trigonal MgZnSSe (P3m1, trigonal), (0001)-plane biaxial strain: -1.2%
functional: PBEsol
volume: 22.2 Å³ per atom

TaNbW2 (C2/c)
functional: optB88-vdW
volume: 16.9 Å³ per atom

KEuPd5Cu5 (Cmm2), +0.75% biaxial strain in the (001) plane
functional: PBEsol
volume: 16.7 Å³ per atom

trigonal Ga4TeSeS2 (P3m1, trigonal), (0001)-plane biaxial strain: -3.6%
functional: PBE+D3(BJ)
volume: 23.1 Å³ per atom

TlBiMo2O6 (Pmm2)
functional: r2SCAN+rVV10
volume: 13.0 Å³ per atom

L12 LaPb3 (Pm-3m, cubic), (001)-plane biaxial strain: -2%
functional: LDA
volume: 27.9 Å³ per atom
measured: unstrained LaPb3 (Pm-3m): volume 30.16 Å³/atom (diffraction)

cubic Ti3InN (Pm-3m, cubic), [110] axis strained uniaxially by +2.25%
functional: SevenNet-0+D3(BJ) (machine-learned potential)
volume: 14.4 Å³ per atom

tetragonal YNi2B2C (yttrium nickel borocarbide) (I4/mmm, tetragonal)
functional: r2SCAN
volume: 10.7 Å³ per atom

cuprite (dicopper oxide)
functional: r2SCAN+D3(BJ)
volume: 12.8 Å³ per atom
measured: volume 12.97 Å³/atom (diffraction)

cubic NdNiO3 (Pm-3m, cubic)
functional: MACE-MPA-0 (machine-learned potential)
volume: 11.3 Å³ per atom
measured: NdNiO3 (Pnma): volume 11.04 Å³/atom (diffraction)

monoclinic ordered ZnTe0.5S0.5 (Cm, monoclinic)
functional: r2SCAN
volume: 23.7 Å³ per atom

WCo3 (Pm-3m)
functional: r2SCAN+rVV10
volume: 11.2 Å³ per atom
measured: WCo3 (P63/mmc): volume 11.69 Å³/atom (diffraction)

O3-NaScO2 (R-3m), +3% biaxial strain in the (0001) plane
functional: CHGNet 0.3.0 (machine-learned potential)
volume: 12.5 Å³ per atom
measured: unstrained NaScO2 (R-3m): volume 11.77 Å³/atom (diffraction)

orthorhombic VMo3Se8 (Imm2, orthorhombic)
functional: r2SCAN+rVV10
volume: 20.5 Å³ per atom

B2 LaMg (Pm-3m, cubic)
functional: r2SCAN
volume: 31.4 Å³ per atom
measured: volume 31.29 Å³/atom (diffraction)

trigonal SnMoS2Se2 (P3m1, trigonal), (0001)-plane biaxial strain: -0.8%
functional: PBE+D3(BJ)
volume: 20.5 Å³ per atom